First-principles data

Task: estimate the mBEEF result for the (100) surface of LaRhNP (space group P4/nmm) (7.8 Å film).
Answer: calculated band gap 0.00 eV

Task: estimate the r²SCAN result for a (010) slab of orthorhombic ZrAuGa (space group Pnma) (8.0 Å thick layer).
Answer: work function 4.23 eV

Q: What does rev-vdW-DF2 give for triclinic RhMnSe₄ (space group P1̄)?
A: The magnetic moment is 0.45 μB per atom.

Task: estimate the r²SCAN+SOC result for a (001) slab of tetragonal Rh₂WO₆ (space group P4₂/mnm) (9.0 Å thick layer).
Answer: electron affinity 4.25 eV

Task: estimate the GGA-PBEsol result for a (101)-oriented slab of Co₃Ni₂Al₅ (film thickness ~11 Å, {510}-oriented with respect to the parent cubic axes, Cu in place of the outermost Al).
Answer: density of states within about 0.2 eV of the Fermi level 0.628 states/eV per atom, spin polarisation near the Fermi level -26.21 % and largest spin moment on one atom 1.365 μB

Q: What does GGA-PBEsol give for HfZrGe2O8 (space group P-1)?
A: The electron effective mass is 0.47 electron masses.

Task: estimate the HSE result for a (100) slab of tetragonal Pt₂NiZn (space group I4/mmm) (5.8 Å thick layer).
Answer: density of states within about 0.2 eV of the Fermi level 0.298 states/eV per atom, spin polarisation near the Fermi level -20.32 % and largest spin moment on one atom 1.533 μB

Q: What does HSE give for a Ta dopant on a Te site (Ta_Te) in rhombohedral tellurium trioxide (space group R3̄c) (substitution level 1/8)?
A: The calculated widest gap near the Fermi level is 2.874 eV, the calculated gap between filled and empty levels is 0.000 eV, the net spin moment of the cell is 1 μB and the largest spin moment on one atom is 0.068 μB.
Measurements on undoped TeO3 (VF3-type rhombohedral (phase I, beta-TeO3), R-3c) find a band gap of 3.25 eV (powder).

Q: What does r²SCAN give for a (100)-oriented slab of SrAu₄ZnIn (around 7 angstroms thick, outermost gold swapped out for silver)?
A: The density of states within about 0.2 eV of the Fermi level is 0.336 states/eV per atom.

Task: estimate the rev-vdW-DF2 result for monoclinic ordered Zr₀.₂₅Ti₀.₇₅Se₂ (space group P2/m).
Answer: density of states within about 0.4 eV of the Fermi level 0.342 states/eV per atom

Task: estimate the MACE-MPA-0 (machine-learned potential) result for a Zn dopant on a Ga site (Zn_Ga) in tetragonal BaMnGa₃ (space group P4/mmm) (substitution level 1/18).
Answer: substitution energy 0.46 eV

Task: estimate the GGA-PBEsol result for a (010) slab of orthorhombic Au₅Ag (space group Cmmm) (12.4 Å thick layer) (remark: doubtful).
Answer: work function 5.08 eV